At the EAM (force field) level, Ni5Pd in #187 (remark: without LO-TO splitting) shows an ω_max(Γ) of 297 cm^-1.
At the PET-OMAD-S (machine-learned potential) level, CaCu2SiTe4 in #121 (remark: without LO-TO splitting) shows an ω_max(Γ) of 356 cm^-1.
According to PET-OMAD-S (machine-learned potential), C2MoNbTa2 in #156 (remark: without LO-TO splitting) has an ω_max(Γ) of 676 cm^-1.
According to DFT (PBE), In in P63/mmc (remark: without LO-TO splitting) has an ω_max(Γ) of 106 cm^-1.
At the DFT (PBE) level, zinc monoselenide in #216 (lattice fixed to that of ZnS) (remark: without LO-TO splitting) shows an ω_max(Γ) of 254 cm^-1. Experiment gives unstrained ZnSe (zincblende, F-43m) a highest zone-centre phonon of 207 cm⁻¹ (Raman scattering).
At the SevenNet-l3i5 (machine-learned potential) level, fcc scandium(II) hydride (remark: without LO-TO splitting) shows an ω_max(Γ) of 1387 cm^-1.
According to DFT-LDA, RhW in #187 (remark: without LO-TO splitting) has an ω_max(Γ) of 188 cm^-1.
According to DFT (PBEsol), ZnIn2Se4 in I-4 (+2.25% biaxial strain in the (001) plane) (remark: without LO-TO splitting) has an ω_max(Γ) of 207 cm^-1.
At the SevenNet-0+D3(BJ) (machine-learned potential) level, ordered Ga0.5Al0.5As0.5Sb0.5 in #25 (remark: without LO-TO splitting) shows an ω_max(Γ) of 313 cm^-1.
At the optB86b-vdW level, In2LiPt in #225 (remark: without LO-TO splitting) shows an ω_max(Γ) of 298 cm^-1.
According to DFT (PBEsol), K2AgSbCl6 in Fm-3m (at 1 GPa) (remark: without LO-TO splitting) has an ω_max(Γ) of 298 cm^-1.
At the EAM (force field) level, Mo3TaW4 in #65 (remark: without LO-TO splitting) shows an ω_max(Γ) of 256 cm^-1.
According to MACE-MPA-0 (machine-learned potential), ordered ZnSe0.5Te0.5 in #38 (remark: without LO-TO splitting) has an ω_max(Γ) of 184 cm^-1.
At the MACE-MPA-0 (machine-learned potential) level, Ga5N2P3 in #44 (remark: without LO-TO splitting) shows an ω_max(Γ) of 450 cm^-1.
According to MACE-MPA-0 (machine-learned potential), TaNb2MoC3 in R3m (remark: without LO-TO splitting) has an ω_max(Γ) of 594 cm^-1.
According to DFT (PBEsol), a free-standing 2D crystal of ordered InTe0.5Se0.5 (uniaxial ΔL/L0 = +2% along the in-plane direction orthogonal to a shortest lattice vector) (remark: without LO-TO splitting) has an ω_max(Γ) of 210 cm^-1.